GaAlNP [Pmn21], neutral Al interstitial, 32 atoms per supercell, pure elements as reference by PET-OMat-S+D3(BJ) (machine-learned potential) => formation energy E_f 2.2 eV
Sr2CuO3 (distrontium cuprate) [Immm] by r2SCAN meta-GGA => lattice constant a 3.516 Å, b 3.934 Å, c 12.62 Å, D_calc 5.455 g cm⁻³, mean nearest-neighbour (NN) spacing 2.138 Å, ⟨d_NN⟩ for O 1.953 Å [lab value: a = 12.709, b = 3.914, c = 3.499 Å (orthorhombic, linear Cu-O chains, powder X-ray diffraction, on the paper's own axes)]
LaRhPtAl2 [P4/nmm], (100) surface plane, film thickness 4.3 Å by r2SCAN meta-GGA => mean nearest-neighbour (NN) spacing 2.477 Å, geometric slab thickness excluding atomic radii 3.230 Å, smallest interatomic separation 2.435 Å
Na3PuO4 [Fmmm], neutral Ar in an interstitial position, 32-atom host supercell by GGA-PBEsol => maximum change in position of a host atom 0.662 Å